First-principles data

- Sr2YTaO6 (P2_1/c, no. 14): BLYP formation energy -3.3 eV per atom
- BaZnOS (Cmcm), on the r2SCAN structure: PBEsol-1/2 calculated smallest direct gap 3.81 eV
- B2 ZrRu: BLYP total magnetic moment per atom 0.0 Bohr magnetons per atom
- A15 Ti3Ir (Pm-3n, no. 223): r²SCANh total magnetic moment per atom 0.3 Bohr magnetons per atom
- NaCeP2Se6 (P2_1/c, no. 14): optB88-vdW formation energy -0.8 eV per atom
- hambergite (Be2(BO3)(OH)): PBE0 calculated E_gap 8.5 eV
- D8₈ Mn5Si3: rev-vdW-DF2 formation energy -0.3 eV per atom [measured: formation enthalpy = -48 kcal/mol (D88, 298 K)]
- Li2EuGeS4 (I-42m), on the r2SCAN structure: HISS calculated smallest direct gap 2.85 eV
- SbSeI (Pnma, no. 62): r²SCANh cell length a 9.069 Å, unit-cell edge length b 4.167 Å, unit-cell edge length c 10.736 Å [measured: a = 8.708, b = 4.131, c = 10.422 Å (on the paper's own axes)]
- EuBiW2O9 (Pnma, no. 62): revPBE total magnetic moment per atom 0.5 Bohr magnetons per atom
- CsTa3O6(SeO3)2 (P-3m1, no. 164), geometry optimized with r2SCAN: G₀W₀@r²SCAN calculated smallest direct gap 4.73 eV
- NiCr2O4 (Fd-3m, no. 227): PBE0 (remark: in its own antiferromagnetic order) total magnetic moment per atom 0.0 Bohr magnetons per atom [measured: saturation moment per atom = 0.0471 μB (spinel, 4 K)]
- α-NiS (P6_3/mmc, no. 194): LAK bulk modulus B0 97 GPa [measured: bulk modulus = 156 GPa (NiAs type, diamond-anvil powder XRD)]
- cubic EuTiO3: r²SCAN+rVV10 cohesive energy (Ec) 6.70 eV per atom
- Ge, geometry optimized with r2SCAN: DD-RSH-CAM with spin-orbit coupling calculated smallest direct gap 0.71 eV
- hexagonal Laves phase TaFe2: optB88-vdW cell length a 4.744 Å, unit-cell edge length c 7.833 Å [measured: a = 4.8, c = 7.84 Å (MgZn2 type (C14))]